Computed values

Q: What does GGA-PBEsol give for Sc<sub>2</sub>GaC (R3m)?
A: The calculated band gap is 0.00 eV.

Task: estimate the GGA-PBEsol result for Sc<sub>4</sub>Al<sub>2</sub>CN (P-3m1).
Answer: frequency of the lowest Γ-point optical mode (negative values denote imaginary frequencies) 72.86 1/cm, ab-plane electron-phonon resistivity at room temperature 36.07 μΩ-cm, phonon-limited resistivity along the c axis at room temperature 1009 μΩ-cm, electron-phonon coupling parameter 0.630 and mean free path l<sub>e</sub> of conduction electrons at room temperature 3.190 nm

Q: What does r2SCAN+D3(BJ) give for Cd<sub>2</sub>Cu (I4/mmm)?
A: The cell volume per atom is 17.1 Å³/atom.

Task: estimate the LDA result for 1T-PtSe2 (P-3m1) (remark: doubtful: it relaxed to a cell whose proportions differ from the given one's by over 8%).
Answer: cell volume per atom 19.3 Å³/atom
Experimentally, PtSe2 (P-3m1) has a volume of 20.18 Å³/atom (diffraction).

Q: What does r²SCAN give for BaNb<sub>2</sub>O<sub>6</sub> (P4/mmm)?
A: The formation energy from the elements is -3.05 eV/atom.

Q: What does vdW-DF give for MgCdC2N4 (R-3m) (2 + 2 superlattice)?
A: The cell volume per atom is 12.9 Å³/atom.

Task: estimate the PBEsol+DMFT result for AgCuAsO4 (I-4) (+4.5% shear strain between [100] and [001]).
Answer: maximum long-time d-shell magnetic moment in the paramagnetic phase 0.888 μB and highest instantaneous on-site magnetic moment of the d electrons 0.961 μB

Task: estimate the LDA result for LaYTl2S4 (P2/m) (+2.4% biaxial strain in the (001) plane).
Answer: cell volume per atom 26.5 Å³/atom

Task: estimate the HSE result for SrCaTi<sub>2</sub>SnO<sub>8</sub> (Cm).
Answer: average distance d<sub>avg</sub> from Ca to the 6 nearest atoms 2.403 Å and average distance d<sub>avg</sub> from Sr to the 6 nearest atoms 2.473 Å

Task: estimate the HSE result for Al<sub>4</sub>Se<sub>3</sub>STe<sub>2</sub> (C2).
Answer: calculated band gap 1.73 eV

Task: estimate the GGA-PBEsol result for Mg<sub>2</sub>Si<sub>2</sub>PSbAs<sub>2</sub> (C2) (+1.5% equibiaxial strain in (001)).
Answer: cell volume per atom 24.5 Å³/atom

Q: What does HSE give for Ga<sub>4</sub>AlBN<sub>2</sub>As<sub>4</sub> (Cm)?
A: The cell volume per atom is 17.3 Å³/atom.

Q: What does GGA-PBEsol give for SrCa2Se3 (P-3m1)?
A: The C<sub>13</sub> is 33.07 GPa, the C<sub>33</sub> is 83.39 GPa, the C<sub>44</sub> is 40.40 GPa, the Hill-averaged Poisson ratio is 0.232, the aggregate compressional wave velocity V<sub>P</sub> is 4.714 km s⁻¹ and the transverse sound velocity v<sub>t</sub> of the polycrystalline aggregate is 2.784 km s⁻¹.

Task: estimate the SevenNet-l3i5 (machine-learned potential) result for LaCo2SiGe (I4mm).
Answer: cell volume per atom 16.7 Å³/atom

Q: What does GGA-PBEsol give for Rb<sub>2</sub>KAu<sub>3</sub>Bi<sub>2</sub> (R-3m) (2 GPa)?
A: The frequency of the lowest Γ-point optical mode (negative values denote imaginary frequencies) is 31.24 1/cm.

Q: What does GGA-PBEsol give for BaScZn2Ge2 (P-3m1)?
A: The frequency of the lowest Γ-point optical mode (negative values denote imaginary frequencies) is 82.81 1/cm, the ab-plane electron-phonon resistivity at room temperature is 29.18 μΩ-cm, the phonon-limited resistivity along the c axis at room temperature is 112.0 μΩ-cm, the electron-phonon coupling parameter is 0.386 and the mean free path l<sub>e</sub> of conduction electrons at room temperature is 5.258 nm.

Q: What does N12 give for Zr2NiPb (P21/m)?
A: The cell volume per atom is 20.2 Å³/atom.

Task: estimate the GGA-PBEsol result for AuPd<sub>2</sub> (I4/mmm) (remark: without LO-TO splitting).
Answer: highest Γ-point phonon frequency 197 1/cm

Task: estimate the LDA result for TaVNi<sub>6</sub> (Cmmm) (+3% strain along [100], no Poisson relaxation).
Answer: DOS near E<sub>F</sub> (about ±0.2 eV) 0.577 states/eV per atom

Q: What does SG4 give for HfTiTaN<sub>3</sub> (I4mm)?
A: The DOS near E<sub>F</sub> (about ±0.2 eV) is 0.395 states/eV per atom.

Q: What does LDA give for Hf6Ag5Au (Cmm2)?
A: The calculated band gap is 0.00 eV.

Q: What does r²SCAN give for ZrO<sub>2</sub> (P4<sub>2</sub>/nmc) (20 GPa)?
A: The C<sub>33</sub> is 490.8 GPa, the C<sub>44</sub> is 74.66 GPa, the Hill-averaged Poisson ratio is 0.318, the aggregate compressional wave velocity V<sub>P</sub> is 8.274 km s⁻¹, the transverse sound velocity v<sub>t</sub> of the polycrystalline aggregate is 4.279 km s⁻¹ and the Debye temperature from elastic constants is 653.9 K.
Experiment gives ZrO2 (phase not stated) at ambient pressure a longitudinal speed of sound of 7020 m/s (ceramic, sample density 5.70 g/cm3) and a transverse speed of sound of 3660 m/s (ceramic, sample density 5.70 g/cm3). Experiment gives ZrO2 (tetragonal, P42/nmc) at ambient pressure a Poisson's ratio of 0.31 (TZP ceramic).

Q: What does AM05 give for FeRu3Pt8 (C2/m) (remark: not the ground state; doubtful: it includes the strain energy of another functional's geometry)?
A: The E<sub>mix</sub> (ref. RuPt<sub>2</sub> and FePt<sub>2</sub>, both I4/mmm) is 2.696 meV/atom.

Task: estimate the GGA-PBEsol result for ThGeSe (I4/mmm).
Answer: calculated band gap 0.00 eV

Task: estimate the LDA (VWN) result for CsTlZrBr6 (R3) (remark: doubtful: it includes the strain energy of another functional's geometry).
Answer: E<sub>mix</sub> (ref. Tl<sub>2</sub>ZrBr<sub>6</sub> and Cs<sub>2</sub>ZrBr<sub>6</sub>, both R-3) 8.826 meV/atom

Task: estimate the r²SCAN result for KO (P6<sub>3</sub>/mmc).
Answer: ρ<sub>calc</sub> 2.595 g/cm³, average nearest-neighbor distance ⟨d<sub>NN</sub>⟩ 2.131 Å, lattice parameter a 4.305 Å, c-axis lattice parameter 8.786 Å and mean distance between the potassium site and the 6 closest atoms 2.734 Å
In experiments on KO (Cmce), the density is 2.4 g/cm³.

Task: estimate the HSE result for MnCo<sub>2</sub>Pb (Fm-3m) (remark: doubtful).
Answer: Voigt–Reuss–Hill shear modulus 40.33 GPa, Hill-averaged Young's modulus 99.97 GPa, C<sub>11</sub> 94.37 GPa, C<sub>12</sub> 48.76 GPa, C<sub>44</sub> 59.05 GPa and Hill-averaged Poisson ratio 0.239

Task: estimate the CHGNet 0.3.0 (machine-learned potential) result for K2CoF2Br2 (C2/m) (-1% biaxial strain in the (001) plane).
Answer: cell volume per atom 23.3 Å³/atom

Task: estimate the GGA-PBEsol result for YZr2Ni (P4mm).
Answer: B<sub>0</sub> 86 GPa

Q: What does r²SCAN give for ordered Ge<sub>1.5</sub>Sn<sub>1.5</sub>C (Pmm2)?
A: The formation energy from the elements is 0.49 eV/atom.

Task: estimate the GGA-PBEsol result for In<sub>2</sub>S<sub>3</sub> (C2/m) (+1% equibiaxial strain in (001)).
Answer: frequency of the lowest Γ-point optical mode (negative values denote imaginary frequencies) 40.78 1/cm

Q: What does HSE give for ScRhNiCd (F-43m) (remark: without LO-TO splitting)?
A: The highest Γ-point phonon frequency is 222 1/cm.